{"compound": "Al2MgO4 spinel", "method": "r²SCAN", "lattice constant a [Å]": 8.084, "density [g/cm³]": 3.577, "mean distance to the nearest neighbour [Å]": 1.921, "shortest distance from O to its first shell of neighbours [Å]": 1.918, "longest distance from O to its first shell of neighbours [Å]": 1.940, "observed": "a = 8.08 Å, density = 3.6 g/cm³"}
{"compound": "Sr2Al3Ge", "space_group": "P-6m2", "method": "r²SCAN", "lattice constant a [Å]": 4.392, "lattice constant c [Å]": 9.670, "density [g/cm³]": 3.379, "mean distance to the nearest neighbour [Å]": 2.849}
{"compound": "Ga3AlPAs3", "space_group": "R3m", "method": "HSE", "lattice constant a [Å]": 3.980, "lattice constant c [Å]": 39.01, "density [g/cm³]": 4.580, "mean distance to the nearest neighbour [Å]": 2.422, "shortest distance from As to its first shell of neighbours [Å]": 2.443, "longest distance from As to its first shell of neighbours [Å]": 2.462}
{"compound": "TaVNi6", "space_group": "Cmmm", "system": "+1% uniaxial strain along [100]", "method": "r²SCAN", "lattice constant a [Å]": 5.070, "lattice constant b [Å]": 7.226, "lattice constant c [Å]": 5.025, "density [g/cm³]": 10.54, "mean distance to the nearest neighbour [Å]": 2.478, "shortest distance from V to its first shell of neighbours [Å]": 2.512}
{"compound": "Au4Pd6LaSr", "space_group": "Immm, No. 71", "method": "GGA-PBEsol", "lattice constant a [Å]": 5.450, "lattice constant b [Å]": 8.874, "lattice constant c [Å]": 9.436, "density [g/cm³]": 12.03, "mean distance to the nearest neighbour [Å]": 2.787}
{"compound": "RhGaS", "space_group": "Pmn21", "system": "+2% uniaxial strain along [010]", "method": "HSE", "lattice constant a [Å]": 2.888, "lattice constant b [Å]": 5.503, "lattice constant c [Å]": 6.104, "density [g/cm³]": 7.008, "mean distance to the nearest neighbour [Å]": 2.335, "shortest distance from S to its first shell of neighbours [Å]": 2.277}
{"compound": "MgSr2S3", "space_group": "P-3m1, No. 164", "method": "HSE", "lattice constant a [Å]": 4.072, "lattice constant c [Å]": 9.985, "density [g/cm³]": 3.425, "mean distance to the nearest neighbour [Å]": 2.845}
{"compound": "orthorhombic Sb2Se3", "system": "-2% biaxial strain in the (100) plane", "method": "HSE06+D3", "lattice constant a [Å]": 12.36, "lattice constant b [Å]": 3.884, "lattice constant c [Å]": 11.32, "density [g/cm³]": 5.871, "mean distance to the nearest neighbour [Å]": 2.627, "shortest distance from Se to its first shell of neighbours [Å]": 2.586, "observed": "Sb2Se3 (orthorhombic, Pnma): a = 11.775, b = 3.975, c = 11.626 Å (300 K, Pnma setting, powder XRD, on the paper's own axes); unstrained Sb2Se3 (Pnma): density = 5.81 g/cm³ (300 K)"}
{"compound": "Ti4C", "space_group": "Pm-3m, No. 221", "method": "r²SCAN", "lattice constant a [Å]": 4.223, "density [g/cm³]": 4.486, "mean distance to the nearest neighbour [Å]": 2.286, "mean distance from C to its 6 nearest neighbours [Å]": 2.112}
{"compound": "CaK2Cl4", "space_group": "C2/m, No. 12", "system": "+1% biaxial strain in the (010) plane", "method": "r²SCAN", "lattice constant a [Å]": 13.49, "lattice constant b [Å]": 4.051, "lattice constant c [Å]": 8.579, "density [g/cm³]": 2.110, "mean distance to the nearest neighbour [Å]": 2.864, "shortest distance from K to its first shell of neighbours [Å]": 3.200}
{"compound": "cooperite (PtS)", "method": "HSE", "lattice constant a [Å]": 3.507, "lattice constant c [Å]": 6.058, "density [g/cm³]": 10.12, "mean distance to the nearest neighbour [Å]": 2.317, "shortest distance from Pt to its first shell of neighbours [Å]": 2.317, "longest distance from Pt to its first shell of neighbours [Å]": 2.317, "observed": "a = 3.47, c = 6.11 Å (cooperite, 298 K, X-ray diffraction), density = 10.04 g/cm³ (300 K)"}
{"compound": "InNb3", "space_group": "P4/mmm, No. 123", "method": "r²SCAN", "lattice constant a [Å]": 3.434, "lattice constant c [Å]": 6.395, "density [g/cm³]": 8.667, "mean distance to the nearest neighbour [Å]": 2.872, "mean distance from Nb to its 9 nearest neighbours [Å]": 2.899}
{"compound": "Sc2S3", "space_group": "C2/m", "method": "HSE", "lattice constant a [Å]": 6.397, "lattice constant b [Å]": 11.06, "lattice constant c [Å]": 6.372, "density [g/cm³]": 2.909, "mean distance to the nearest neighbour [Å]": 2.551, "β of the conventional cell [°]": 109.5, "observed": "Sc2S3 (Fddd): density = 2.91 g/cm³"}
{"compound": "InAgSr", "space_group": "C2/m, No. 12", "method": "r²SCAN", "lattice constant a [Å]": 11.18, "lattice constant b [Å]": 4.985, "lattice constant c [Å]": 8.019, "density [g/cm³]": 6.207, "mean distance to the nearest neighbour [Å]": 3.023, "β of the conventional cell [°]": 132.0}
{"compound": "ZrPdCuSn", "space_group": "F-43m", "method": "r²SCAN", "lattice constant a [Å]": 6.508, "density [g/cm³]": 9.153, "mean distance to the nearest neighbour [Å]": 2.818}
{"compound": "Ni3Pd3GeSi2", "space_group": "P-6, No. 174", "method": "r²SCAN", "lattice constant a [Å]": 6.159, "lattice constant c [Å]": 3.493, "density [g/cm³]": 9.032, "mean distance to the nearest neighbour [Å]": 2.374}
{"compound": "GaCdPdBa", "space_group": "R3m, No. 160", "system": "-2% uniaxial strain along [0001]", "method": "r²SCAN", "lattice constant a [Å]": 4.576, "lattice constant c [Å]": 17.37, "density [g/cm³]": 6.735, "mean distance to the nearest neighbour [Å]": 2.869, "shortest distance from Cd to its first shell of neighbours [Å]": 2.816, "longest distance from Cd to its first shell of neighbours [Å]": 2.835}
{"compound": "LiC2O2", "space_group": "C2/m, No. 12", "system": "+2% biaxial strain in the (010) plane", "method": "HSE", "lattice constant a [Å]": 7.467, "lattice constant b [Å]": 9.405, "lattice constant c [Å]": 3.415, "density [g/cm³]": 1.801, "mean distance to the nearest neighbour [Å]": 1.392, "shortest distance from O to its first shell of neighbours [Å]": 1.245, "observed": "LiC2O2 (C2/m): a = 7.107, b = 9.563, c = 3.297 Å (295 K, X-ray powder diffraction, on the paper's own axes)"}
{"compound": "L12 SnNi3", "space_group": "Pm-3m, No. 221", "method": "r²SCAN", "lattice constant a [Å]": 3.688, "density [g/cm³]": 9.757, "mean distance to the nearest neighbour [Å]": 2.608, "shortest distance from Ni to its first shell of neighbours [Å]": 2.608, "longest distance from Ni to its first shell of neighbours [Å]": 2.608, "observed": "a = 3.734 Å (single crystal, single-crystal X-ray diffraction)"}
{"compound": "B6P", "space_group": "R-3m, No. 166", "system": "at 15 GPa", "method": "GGA-PBEsol", "lattice constant a [Å]": 5.854, "lattice constant c [Å]": 11.48, "density [g/cm³]": 2.802, "mean distance to the nearest neighbour [Å]": 1.721, "shortest distance from P to its first shell of neighbours [Å]": 1.867, "longest distance from P to its first shell of neighbours [Å]": 1.867, "observed": "B6P (R-3m) at ambient pressure: density = 2.6 g/cm³ (crystal or theoretical maximum density); B6P (rhombohedral, R-3m) at ambient pressure: a = 5.99, c = 11.84 Å"}
{"compound": "MoNaCsCl6", "space_group": "P312, No. 149", "system": "-2.4% biaxial strain in the (0001) plane", "method": "r²SCAN", "lattice constant a [Å]": 6.666, "lattice constant c [Å]": 7.815, "density [g/cm³]": 2.565, "mean distance to the nearest neighbour [Å]": 2.550, "shortest distance from Na to its first shell of neighbours [Å]": 2.738, "longest distance from Na to its first shell of neighbours [Å]": 2.738}
{"compound": "Sc2O", "space_group": "P63mc, No. 186", "method": "r²SCAN", "lattice constant a [Å]": 3.218, "lattice constant c [Å]": 10.42, "density [g/cm³]": 3.765, "mean distance to the nearest neighbour [Å]": 2.226}
{"compound": "CdIn2SnO6", "space_group": "R3", "system": "-1.5% uniaxial strain along [1-100]", "method": "r²SCAN", "lattice constant a [Å]": 5.463, "lattice constant c [Å]": 14.69, "density [g/cm³]": 7.228, "mean distance to the nearest neighbour [Å]": 2.098, "shortest distance from Cd to its first shell of neighbours [Å]": 2.198, "longest distance from Cd to its first shell of neighbours [Å]": 2.490}
{"compound": "CdI2-type HfS2", "system": "-4.5% uniaxial strain along [11-20]", "method": "r2SCAN+D3(BJ)", "lattice constant a [Å]": 3.602, "lattice constant c [Å]": 5.906, "density [g/cm³]": 6.245, "mean distance to the nearest neighbour [Å]": 2.508, "shortest distance from S to its first shell of neighbours [Å]": 2.508, "longest distance from S to its first shell of neighbours [Å]": 2.544, "observed": "unstrained HfS2 (CdI2 type, P-3m1): a = 3.635 Å; unstrained HfS2 (hexagonal, P-3m1): density = 6.03 g/cm³ (theoretical density)"}